Calculated properties

r²SCAN gives hexagonal SnTi4C2Se in P-6m2, no. 187 a formation enthalpy of -1.04 eV per atom.
optB88-vdW gives BaCa2F6 in Immm a formation enthalpy of -4.23 eV per atom.
HSE gives trigonal TiCdSO6 in P312, no. 149 a formation enthalpy of -1.66 eV per atom.
DFT-LDA gives tetragonal AgZrHfMg in P4mm, no. 99 a formation enthalpy of -0.13 eV per atom.
r²SCAN predicts that monoclinic Sn4HgCd3S4 in Cm, no. 8 (remark: doubtful: it includes the strain energy of another functional's geometry) has a formation enthalpy of -0.22 eV per atom.
rev-vdW-DF2 gives tetragonal AgRh2Ru in P4/mmm, no. 123 a formation enthalpy of 0.12 eV per atom.
HSE gives rhombohedral PtCu3 in R-3m, no. 166 a formation enthalpy of -0.09 eV per atom. In experiments on PtCu3 (Pm-3m), the formation enthalpy is -43.19 kJ/mol (powder, direct synthesis calorimetry).
HSE gives Ti2WAl3 in R-3m a formation enthalpy of -0.28 eV per atom.
SevenNet-0 (machine-learned potential) gives orthorhombic AlGa2ZnIr2Ti3 in Amm2, no. 38 a formation enthalpy of -0.67 eV per atom.
PET-OMAD-S (machine-learned potential) predicts that rhombohedral Sn3N4 in R-3m, no. 166 has a formation enthalpy of 0.34 eV per atom.
HSE gives orthorhombic TlPd5 in Cmmm, no. 65 a formation enthalpy of -0.28 eV per atom.
GGA-PBEsol predicts that rhombohedral B6Ge in R-3m, no. 166 has a formation enthalpy of 0.07 eV per atom.
PET-MAD-S 1.6 (machine-learned potential) predicts that trigonal Be4Pb2S3Se3 in P3m1, no. 156 has a formation enthalpy of -0.75 eV per atom.
r²SCAN predicts that orthorhombic Sn2YCa in Amm2, no. 38 has a formation enthalpy of -0.77 eV per atom.
vdW-DF3-opt2 gives monoclinic SnInAg10 in C2/m, no. 12 a formation enthalpy of -0.02 eV per atom.
r2SCAN+rVV10 gives monoclinic CdLiCsO2 in C2/m, no. 12 a formation enthalpy of -1.52 eV per atom.
WC gives calcio-olivine (Ca2SiO4) (remark: doubtful: it includes the strain energy of another functional's geometry) a formation enthalpy of -3.11 eV per atom. In experiments on it, the formation enthalpy is -2328.4 kJ/mol (olivine, 298 K).
vdW-DF2 gives cubic BiLuBa2O6 in Fm-3m, no. 225 a formation enthalpy of -2.74 eV per atom.
rev-vdW-DF2 gives tetragonal In2Si in I4/mcm, no. 140 a formation enthalpy of 0.25 eV per atom.
PET-OMat-S (machine-learned potential) gives WRu2Ga in P4/mmm a formation enthalpy of -0.17 eV per atom.
r2SCAN+SOC predicts that Au2AgZn4 in R-3m has a formation enthalpy of -0.18 eV per atom.
GGA-PBEsol gives tetragonal NiTiHf2 in P4mm, no. 99 a formation enthalpy of -0.20 eV per atom.
PET-OMAD-S (machine-learned potential) predicts that V5Zn in Cmmm has a formation enthalpy of 0.02 eV per atom.
PET-MAD-S 1.6 (machine-learned potential) predicts that rhombohedral Zn3Mg2Se2Te3 in R3m, no. 160 has a formation enthalpy of -0.89 eV per atom.